Calculated properties

## Sn2O [P-3m1]
HSE06 results
formation energy from the elements: -0.28 eV per atom

## BaCdCO₃F₂ [P6₃/m]
HSE06+BSE results
refractive index at λ = 589 nm from the Bethe–Salpeter equation: 1.782

## Cs3RbCu2AsP [Pm]
r2SCAN results
hole effective mass (harmonic mean over directions): 1.116 mₑ
maximum phonon frequency at Γ (simulation cell): 342.1 1/cm
E_mix (ref. Cs₃RbCu₂As₂ and Cs₃RbCu₂P₂, both Pm): -2.810 meV/atom

## HfSnPt₂Se₈ [P2/m], uniaxial [100] strain of -2.4%
HSE06+D3(BJ) results
theoretical bandgap: 0.59 eV

## HfTi₂N₂ [Immm], under 10 GPa pressure
HSE06 results
theoretical bandgap: 0.00 eV

## ThNI [P4/nmm]
r2SCAN+D3(BJ) results
formation energy from the elements: -2.19 eV per atom

## Lu₂Si₂O₇ [Fd3̄m]
PBEsol results
effective mass of electrons: 1.13 mₑ

## LaB₂C₂ [P4/mbm]
LDA results
density of electronic states g(E) within roughly 0.2 eV on either side of the Fermi level: 0.201 states/eV per atom

## CuSbS [Pmn2₁]
PBEsol results
atomic volume: 19.0 Å^3/atom

## Ca₄Bi₆O₁₃ [Amm2], under 5 GPa pressure
r2SCAN results
theoretical lowest direct bandgap: 2.201 eV
experimental value: Ca4Bi6O13 (Amm2) at ambient pressure: band gap = 2.82 eV (powder, diffuse reflectance)

## In₂AlGa₃P₄Sb₂ [Cm]
PET-OMat-S (machine-learned potential) results
isotropic aggregate VP: 4.590 km/s
polycrystalline shear wave velocity: 2.582 km/s
Debye temperature (elastic): 289.8 K

## CrCo₃Ni [Cm]
r2SCAN results
remark: doubtful
D_calc: 8.626 g/cm³
average nearest-neighbor distance: 2.452 Å
a-axis length: 7.858 Å
cell length b: 3.546 Å
unit cell dimension c: 5.569 Å
lattice angle β of the conventional cell: 134.5 degrees